DFT results

## tetragonal NbTa2TiC4 [No. 119]
HSE12s results
D(E) averaged from about 0.2 eV below to about 0.2 eV above EF: 0.272 states/eV per atom

## CsLuTe2 [R-3m], (11-20) surface, 4.4 Å film
EV93 results
electron affinity (EA): 2.0 eV

## hexagonal Hg3Y(10-10) surface [No. 194], t_film = 11.3 Å
TM results
work function Φ: 3.6 eV

## Nb3TeCl7, 2D slab
r2SCAN results
remark: doubtful
electron affinity (EA): 4.7 eV

## ilmenite NiTiO3 [R-3]
AM05+U results
magnetization M: 0.4 μ_B/atom
experiment: saturation moment per atom = 0.446 μB (in a saturating field, 1.5 K, pulsed-field magnetisation)

## monoclinic SnNbTeS2Se [No. 8]
HSE06+D3(BJ) results
remark: doubtful: it includes the strain energy of another functional's geometry
excess enthalpy over a mechanical mixture of Pm NbSnS3Se and Pm NbSnTe3Se: 39.17 meV atom⁻¹

## L12 Pd3Fe(311) surface, t_film = 6.9 Å
HSE06 results
remark: doubtful: the cells may be in different spin or electronic states, so their differences needn't come from the stated change
work function Φ: 4.6 eV

## ThAu2Si2 [I4/mmm], (100) surface, 4.3 Å film
HSE06 results
calculated Eg: 0.0 eV

## tetragonal Au2MnNb [No. 123], neutral Au antisite on the Mn site, supercell size: 32 atoms
PBEsol results
D(E) averaged from about 0.4 eV below to about 0.4 eV above EF: 0.702 states/eV per atom
near-EF spin polarization: -2.42 %
net spin magnetization integrated over the cell: 4.471 μ_B
maximum site-projected spin moment: 3.844 μ_B

## monoclinic HfIn2Se3 [No. 11], 2D slab, 1L
rVV10 results
cleavage energy: 0.5 J/m²

## triclinic Sn4Cu5Au [No. 1]
r2SCAN results
D(E) averaged from about 0.4 eV below to about 0.4 eV above EF: 0.300 states/eV per atom

## trigonal CoNbTe2 [No. 156], neutral Nb antisite on the Te site (4-fold site), supercell size: 36 atoms
LDA results
net spin magnetization integrated over the cell: 1 μ_B
maximum site-projected spin moment: 0.369 μ_B

## CoRhAs2 [P21/m], (010) surface, 3.5 Å film
r2SCAN+rVV10 results
remark: doubtful: it includes the strain energy of another functional's geometry
surface energy γ: 0.8 J/m²

## trigonal VHf4S9Te [No. 156], neutral S-site vacancy (site 2 of 9), supercell size: 45 atoms
r2SCAN+D3(BJ) results
remark: doubtful: the cells may differ in a second way, such as a distortion that only some of them made, so their differences needn't come from the stated change
D(E) averaged from about 0.4 eV below to about 0.4 eV above EF: 0.302 states/eV per atom
near-EF spin polarization: 26.11 %
net spin magnetization integrated over the cell: 2.714 μ_B
maximum site-projected spin moment: 1.529 μ_B

## V3Mo [Immm], (010) surface, 12.8 Å film
r2SCAN+rVV10 results
work function Φ: 4.9 eV

## Gd2Si2O7 [C2/m]
DD-r2SCANH results
calculated widest DOS gap near the Fermi level EF: 7.724 eV
calculated energy separation between the highest filled and lowest empty states: 7.724 eV
maximum site-projected spin moment: 6.954 μ_B